Simulation summary

We ran BEEF-vdW on anti-Ruddlesden-Popper Ca4Sb2O in I4/mmm and found that its formation energy from the elements is -1.66 eV atom⁻¹.

We ran r2SCAN meta-GGA on W4CrGaB2 in I4/mcm and found that its formation energy from the elements is -0.19 eV atom⁻¹.

When RhGeTe in P21/c is calculated with r2SCAN meta-GGA, the formation energy from the elements is -0.52 eV atom⁻¹.

When Fe7Co4Si5 in I-42m is calculated with r2SCAN meta-GGA, the formation energy from the elements is -0.31 eV atom⁻¹.

We ran DFT (PBE) on K2NiF4-type Sr2MnO4 and found that its formation energy from the elements is -2.45 eV atom⁻¹.

We ran HSE06 hybrid DFT on AuPO3 in Ima2 and found that its formation energy from the elements is -1.49 eV atom⁻¹.

We ran r2SCAN meta-GGA on LuIrSi in Pnma and found that its formation energy from the elements is -1.18 eV atom⁻¹.

When KHPO3F in P21 is calculated with r2SCAN+rVV10, the formation energy from the elements is -2.30 eV atom⁻¹.

When NaBaBi in F-43m is calculated with r2SCAN+rVV10, the formation energy from the elements is -0.87 eV atom⁻¹.

We ran r2SCAN+U on Ni3Fe9O16 in P2 and found that its formation energy from the elements is -1.60 eV atom⁻¹.

When Ca2TeI2 in R-3m is calculated with rev-vdW-DF2, the formation energy from the elements is -1.68 eV atom⁻¹.

When Sr3SnSe4 in P4/mmm is calculated with r2SCAN+rVV10, the formation energy from the elements is -1.89 eV atom⁻¹.

When ScTiCo2 in Fm-3m is calculated with r2SCAN meta-GGA, the formation energy from the elements is -0.34 eV atom⁻¹.

When LiBC2O6 in C2 is calculated with PBE0, the formation energy from the elements is -1.81 eV atom⁻¹.

We ran DFT (PBE) on Ba2PdTeO6 in Fm-3m and found that its formation energy from the elements is -1.66 eV atom⁻¹.

We ran r2SCAN meta-GGA on EuPt2Si2 in P4/nmm and found that its formation energy from the elements is -1.07 eV atom⁻¹.

When half-Heusler ScNiSb is calculated with r2SCAN meta-GGA, the formation energy from the elements is -0.99 eV atom⁻¹.

We ran HSE06 hybrid DFT on Rb2HgF4 in R3m and found that its formation energy from the elements is -2.24 eV atom⁻¹.

Measurements on Rb2TeCl6 (Fm-3m) find a formation enthalpy of -1237 kJ/mol (single crystal, 298 K). We ran r2SCANh on vacancy-ordered double perovskite rubidium hexachlorotellurate and found that its formation energy from the elements is -1.47 eV atom⁻¹.

We ran r2SCAN meta-GGA on lithium scandate in R-3m and found that its formation energy from the elements is -3.20 eV atom⁻¹.

We ran r2SCAN+rVV10 on AsTe2 in C2 and found that its formation energy from the elements is 0.03 eV atom⁻¹.

We ran r2SCAN meta-GGA on CoPd2AuSn4 in P2/m and found that its formation energy from the elements is -0.26 eV atom⁻¹.

In the lab, AuCl (I41/amd) shows a formation enthalpy of -35 kJ/mol (298 K, thermochemical tables). When gold(I) chloride in I41/amd is calculated with r2SCAN+rVV10, the formation energy from the elements is -0.31 eV atom⁻¹.

When CaNi2AlO6 in Ama2 is calculated with r2SCAN+rVV10, the formation energy from the elements is -2.11 eV atom⁻¹.